Simulation summary

SiGe [P-6m2], at 3 GPa | HSE | theoretical direct band gap 1.272 eV
tetragonal CuScS2 [I-42d], on the lattice of CuInS2 | HSE | theoretical direct band gap 2.499 eV; vs measured: unstrained CuScS2 (P3m1): smallest direct gap 2.3 eV (optical absorption)
trigonal AlSiCN [P3m1], at 4 GPa | LDA | theoretical direct band gap 4.467 eV
monoclinic Na2YBiTe3Se [Pm], +2% biaxial strain in the (010) plane | HSE | theoretical direct band gap 2.213 eV
rhombohedral Hf2SnS3Se3 [R3] | vdW-DF3-opt2 | theoretical direct band gap 0.766 eV
Na2ScInCl6 [R3] | GGA-PBEsol | theoretical direct band gap 2.703 eV
orthorhombic CsAlSe2 [Ama2] | RS-DDH | theoretical direct band gap 4.743 eV
tetragonal Ca3SnS4 [P4/mmm], at 6 GPa | BEEF-vdW | theoretical direct band gap 0.424 eV
fergusonite LaNbO4, +1.6% uniaxial strain along [001], other dimensions held | WC | theoretical direct band gap 3.868 eV; vs measured: unstrained LaNbO4 (monoclinic fergusonite, C2/c): band gap 4.35 eV (powder, UV-vis diffuse reflectance)
triclinic Ca2V2O7 [P-1], -1.5% uniaxial strain along [010] | Hartree-Fock | theoretical direct band gap 13.43 eV; vs measured: unstrained Ca2V2O7 (P-1): band gap 2.67 eV (powder, UV-visible absorption edge)
orthorhombic SrMg3O4 [Cmmm] | HSE | theoretical direct band gap 4.821 eV
orthorhombic Ca3GeO [Imma] | HSE | theoretical direct band gap 0.618 eV; vs measured: optical gap 0.8 eV (from a Tauc plot for a direct gap, at room temperature, by diffuse reflectance, on a pressed powder)
rhombohedral ZnGa4P4S [R3m], +1% biaxial strain in the (11-20) plane | HSE12 | theoretical direct band gap 2.640 eV
hexagonal CsMgBr3 [P6_3/mmc], on the lattice of CsMgCl3 | optB88-vdW | theoretical direct band gap 4.468 eV
orthorhombic MgInAlO4 [Imma] | mBEEF | theoretical direct band gap 3.534 eV
RbSbF6 [Fm-3m], on the lattice of CsSbF6 | DD-PBE0 | theoretical direct band gap 13.60 eV
tetragonal CdMg2SeTe2 [I-4m2] | HSE | theoretical direct band gap 2.311 eV | harmonic mean of the directional hole effective masses 0.393 m_0
orthorhombic LaYSe3 [Pnma] | HSE | theoretical direct band gap 2.854 eV | harmonic mean of the directional hole effective masses 0.433 m_0
NbRhSn half-Heusler, +1.5% uniaxial strain along [111], other dimensions held | evGW0@r²SCAN | theoretical direct band gap 1.533 eV
PbO [I4/m], +1.2% shear strain between [100] and [001] | HSE | theoretical direct band gap 2.385 eV; vs measured: unstrained PbO (P4/nmm): smallest direct gap 2.84 eV (300 K, optical absorption)
rhombohedral CdGaSbSe [R3m] | DD-r²SCANH | theoretical direct band gap 0.991 eV
Ba2P2O7 [C2/m], on the lattice of Sr2P2O7 | HSE | theoretical direct band gap 6.747 eV
trigonal MoBr6 [P-31m], at 3 GPa | HSE06+D3(BJ) | theoretical direct band gap 0.454 eV
MgNbVO2F8 [Cm] | HSE06+D3(BJ) | theoretical direct band gap 4.788 eV
wurtzite SiC, +1.6% biaxial strain in the (11-20) plane | HSE | theoretical direct band gap 5.130 eV; vs measured: unstrained SiC (3C, F-43m): smallest direct gap 6.0 eV (298 K)
monoclinic ZnAl2SiN4 [Pm] | QSGW | theoretical direct band gap 5.107 eV
rhombohedral Cs2SnHgBr6 [R-3], +3.6% biaxial strain in the (0001) plane | evGW0@r²SCAN | theoretical direct band gap 2.266 eV
orthorhombic YGaO3 [Pcca] | N12-SX | theoretical direct band gap 5.561 eV
orthorhombic MgSiPBi [I2_12_12_1] | LDA | theoretical direct band gap 0.238 eV
monoclinic Mg2Bi2O7 [C2/m] | GGA-PBEsol | theoretical direct band gap 0.653 eV
rhombohedral Bi3SbSe2Te4 [R3m], +1.5% uniaxial strain along [1-100] | r²SCAN+D3(BJ) | theoretical direct band gap 0.660 eV
RaGaO6I [P312] | r²SCAN+D4 | theoretical direct band gap 3.225 eV